When ordered CdS0.4Te0.6 in #44 is calculated with r2SCAN, the formation enthalpy is -0.64 eV/atom. We ran r²SCANh on ordered Sn0.25Si0.75 in #8 and found that its computed band gap is 0.96 eV. We ran PET-OMAD-S (machine-learned potential) on YLi2RbCl6 in #148 ([0001], [1-100] shear strain component = +5.4%) (remark: without LO-TO splitting) and found that its ω_max(Γ) is 316 cm⁻¹. In experiments on MgSO4 (Cmcm), the volume is 10.96 Å³/atom (4 K, diffraction). When MgSO4 in Cmcm is calculated with r2SCAN, the volume is 10.9 Å^3/atom. When L12 AlPt3 is calculated with LDA, the wavenumber of the lowest-lying optical phonon at the Brillouin zone centre (negative if imaginary) is 103.2 cm⁻¹. We ran Stillinger-Weber (force field) on ordered HgS0.4Te0.6 in #44 and found that its compression modulus is 50 GPa. We ran PBEsol on WVS2Te2 in #187 and found that its near-Fermi-level density of states (DOS, window half-width ≈ 0.2 eV) is 0.690 states/eV per atom, its spin polarisation in the vicinity of the Fermi level is -34.26 % and its maximum spin magnetic moment on a single atom is 0.778 Bohr magnetons. We ran OFR2 on SrCdZnSi2 in I-4m2 and found that its volume is 20.4 Å^3/atom.